Computed values

Compound  Space group  Case  Theory  Remark  Result  measured
ZrPtS4  P2/m, No. 10  -  GW (G0W0 from LDA)  doubtful: the step to a band edge, which was taken from another method's bands, may not hold here  computed E_gap 1.16 eV  -
WSeTe  P63mc  -2.25% biaxial strain in the (0001) plane  PBE+D3(BJ)  without LO-TO splitting  highest optical phonon frequency at Γ 285 cm^-1  -
Sc3V3Tl2C2  P-4m2, No. 115  under biaxial strain of -0.5% in the (110) plane  PBE  -  lattice parameter along the a axis 4.341 Å; lattice constant c 8.529 Å; mass density 7.443 g/cc; mean NN distance 2.301 Å; shortest Sc–neighbor distance in the first coordination shell 2.171 Å; maximum distance from Sc to its first-shell neighbors 2.237 Å  -
InGa2AlSb4  Pm, No. 6  -  PBEsol  -  K0 50 GPa  -
WSSe  P-3m1  -1.5% uniaxial strain along [11-20]  optB88-vdW  without LO-TO splitting  highest optical phonon frequency at Γ 415 cm^-1  WSSe (P3m1): highest zone-centre phonon = 422 cm⁻¹ (film, 1 layer, 10 K, Raman)
In2AlP2Sb  I-4m2, No. 119  ε_biax = +1.5% in the (001) plane, all other strains zero  LDA  without LO-TO splitting  highest optical phonon frequency at Γ 367 cm^-1  -
ScCu2InO4  P2/m, No. 10  -  PBE  -  Debye temperature derived from elastic moduli 377.5 K  -
AuCu3-type LaBi3  -  -  PBE  doubtful  average Fermi velocity 8.117 10⁵ m/s  -
MgZnO2  P3m1, No. 156  -  PBE  -  formation energy from the elements -2.09 eV atom⁻¹  -
HgZn3Se2Te2  P3m1, No. 156  under biaxial strain of -3% in the (0001) plane  PBEsol+D3(BJ)  -  E(ε) − E(0) 13.77 meV per atom; avg. in-plane stress (+ = tension) -2.869 GPa  -
TiNiSi4  R-3m, No. 166  ε_[1-100] = -3%, uniaxial  PBEsol  -  density of states within about 0.2 eV of the Fermi energy 0.341 states/eV per atom; E(ε) − E(0) 6.408 meV per atom; stress along the uniaxial loading direction (positive for tension) -4.530 GPa  -
Mg2Cd4S5Se  P3m1  -  PET-OMat-S (machine-learned potential)  -  V/N 25.8 Å3/atom  -
Pd6MoSi6  P6/mmm, No. 191  -  PBE  -  V/N 15.0 Å3/atom  -
Ti3VSi8  C222  +2% biaxial strain in the (001) plane, other dimensions held  PBEsol  -  density of states within about 0.4 eV of the Fermi energy 0.358 states/eV per atom; E(ε) − E(0) 13.73 meV per atom; avg. in-plane stress (+ = tension) 7.779 GPa  -
Ni2H  R-3m, No. 166  ε_[0001] = -1%, uniaxial  LDA  -  computed E_gap 0.00 eV  -
InGaAl2Se6  R3, No. 146  -  SCAN  doubtful: it includes the strain energy of another functional's geometry  formation energy from the elements -0.68 eV atom⁻¹  -
InGaPAs  P3m1, No. 156  ε_[0001] = +0.75%, uniaxial  PBEsol  without LO-TO splitting  highest optical phonon frequency at Γ 334 cm^-1  -
orthorhombic barium titanate  -  under biaxial strain of -2.4% in the (001) plane  PBE  -  E(ε) − E(0) 15.80 meV per atom; avg. in-plane stress (+ = tension) -8.035 GPa  -
Ba4HfZrNb2O12  P4/mmm, No. 123  -  PBE  -  mass density 6.852 g/cc; mean NN distance 2.240 Å; lattice parameter along the a axis 5.894 Å; lattice constant c 8.349 Å; average nearest-neighbor distance at the 5-coordinate Nb site 2.068 Å  -
Cu3Zn3OS5  P3m1, No. 156  -  r2SCAN+D3(BJ)  -  density of states within about 0.4 eV of the Fermi energy 0.210 states/eV per atom  -
CoZn  P6/mmm, No. 191  FM  PBE  -  density of states within about 0.4 eV of the Fermi energy 0.769 states/eV per atom; spin polarisation in the vicinity of the Fermi level -46.52 %; largest single-site spin moment (m_max) 1.363 μB  -
CrCo3Tl2Se4  P-4m2, No. 115  [110]–[001] shear strain: +1.2%  LDA  doubtful  magnetization M 0.37 Bohr magnetons per atom  -
tetragonal hafnium oxide  -  -  PBE  -  V/N 11.3 Å3/atom  HfO2 (P21/c): volume = 11.53 Å³/atom (diffraction)
3R-niobium disulfide  -  -  rev-vdW-DF2  -  density of states within about 0.2 eV of the Fermi energy 0.899 states/eV per atom; average Fermi velocity 2.327 10⁵ m/s  -
Sr6GaN5  P6_3/mcm, No. 193  under biaxial strain of +2% in the (0001) plane  SevenNet-l3i5+D3(BJ) (machine-learned potential)  -  E(ε) − E(0) 7.019 meV per atom; avg. in-plane stress (+ = tension) 2.668 GPa  -
RuAu4  R-3m, No. 166  -  SevenNet-0 (machine-learned potential)  -  K0 125 GPa  -
ZrTiN2  R-3m, No. 166  under biaxial strain of +1.6% in the (0001) plane  revPBE  -  density of states within about 0.2 eV of the Fermi energy 0.399 states/eV per atom  -
paraguanajuatite (bismuth selenide)  -  -  PBE+D3(BJ)  -  V/N 28.2 Å3/atom  volume = 28.38 Å³/atom (diffraction)
InOF  Fddd  +2.25% shear strain between [100] and [010]  PBEsol  -  mean NN distance 2.141 Å; shortest F–neighbor distance in the first coordination shell 2.132 Å; maximum distance from F to its first-shell neighbors 2.143 Å  -
WMo2  C2/m, No. 12  -  PBEsol  -  density of states within about 0.2 eV of the Fermi energy 0.544 states/eV per atom  -
Al2PSb  R3m, No. 160  under biaxial strain of -0.5% in the (0001) plane  PBE  -  V/N 25.0 Å3/atom  -
antimony telluride  R-3m, No. 166  under biaxial strain of -1% in the (0001) plane  CHGNet 0.3.0+D3(BJ) (machine-learned potential)  -  wavenumber of the lowest-lying optical phonon at the Brillouin zone centre (negative if imaginary) 15.93 cm^-1  -